tetragonal Bi2O2Se [I4/mmm], at 2.5 GPa / HSE06 / calculated smallest direct gap 2.276 eV
tetragonal Cs2SnCl2I2 [I4/mmm] / HSE06 / calculated smallest direct gap 2.165 eV; vs expt.: optical gap 2.62 eV
orthorhombic Al3Ga2PAs4 [Imm2], at 0.5 GPa / TPSS / calculated smallest direct gap 1.492 eV
monoclinic PbCd2SeTe2 [Cm], +1.5% uniaxial strain along [010], other dimensions held / HSEsol / calculated smallest direct gap 2.027 eV
MgCd4Hg3Te8 [P3m1] / HSE06 / calculated smallest direct gap 0.776 eV
tetragonal CsKH2I4 [I422], at 2 GPa / DD-RSH-CAM / calculated smallest direct gap 5.851 eV
SiSn [Pmma], +2.4% biaxial strain in the (001) plane / SCAN0 / calculated smallest direct gap 0.869 eV
triclinic Na2La4Ta2S11O [P1], at 1.5 GPa / HSE06 / calculated smallest direct gap 2.385 eV
KMg4Sb3 [R-3m], +1% biaxial strain in the (0001) plane / DD-r2SCANH / calculated smallest direct gap 1.669 eV
hexagonal MgZnO2 [P63mc], at 3 GPa / PBEsol+D3 / calculated smallest direct gap 1.660 eV; vs expt.: MgZnO2 (alloy, P63mc): band gap 4.5 eV (film)
B3 BeSe / HSE06 / calculated smallest direct gap 5.504 eV; vs expt.: smallest direct gap 5.5 eV (zincblende, direct gap at zone centre)
monoclinic AsNO [Cc] / GW (G0W0 from r2SCAN) / calculated smallest direct gap 5.579 eV
orthorhombic BaSi2 [Pnma] / DD-r2SCANH / calculated smallest direct gap 1.569 eV; vs expt.: BaSi2 (Pnma): smallest direct gap 1.39 eV (film, 500 nm, 295 K, direct absorption edge from photocurrent spectrum)
rhombohedral Ba2AuO2Br [R-3m] / PBEsol / calculated smallest direct gap 2.215 eV
hexagonal KZnAs [P-6m2] / r2SCANh / calculated smallest direct gap 1.315 eV
tetragonal CaS2 [I4/mcm] / DD-r2SCANH / calculated smallest direct gap 3.592 eV